Calculated properties

At the r²SCAN+D3(BJ)-ATM level, a sheet of Sn4Se5S3 (space group Cm) (2 layers) (remark: doubtful) shows a CBM effective mass of 0.34 m0.
According to PET-OMat-S (machine-learned potential), the (110) surface of PtNi3Al4 (space group P4/mmm) (4.1 Å film) has a surface energy σ of 1.47 J/m2.
According to DFT (PBEsol), MnAsO₃ (space group R3m) has a cell length a of 5.469 Å, a lattice constant c of 7.234 Å, a mass density of 4.728 g/cm³, an average nearest-neighbor distance of 1.874 Å and an average distance d_avg from Mn to the 6 nearest atoms of 2.008 Å.
At the r2SCAN meta-GGA level, a Baᵢ× center in ThCr2Si2-type BaRu₂As₂ (supercell of 25 atoms) shows a N(E) within ~0.4 eV of EF of 0.337 states/eV per atom.
At the r²SCAN+D3(BJ) level, the (110) surface plane of rocksalt NaCl (t_film = 7.9 Å) shows an electron affinity of 1.46 eV. When NaCl (Fm-3m) is measured, the electron affinity is 0.5 eV (single crystal, from Ag vacuum threshold minus Ag contact barrier, internal photoemission threshold).
According to DFT (PBE), Ag₆InSn (space group Pmm2) has a cell length a of 3.049 Å, a unit-cell edge length b of 9.564 Å and a lattice constant c of 5.437 Å.
At the r2SCAN meta-GGA level, a (0001) film of VSi2 (about 8 Å thick, with W for the outermost V) shows a N(E) within ~0.2 eV of EF of 0.492 states/eV per atom.
According to DFT (PBEsol), orthorhombic Cu₃AsS₄ has a computed maximum bandgap in the neighbourhood of the Fermi energy of 1.020 eV and a computed electronic gap between occupied and empty levels of 0.000 eV. In the lab, it shows a band gap of 1.24 eV.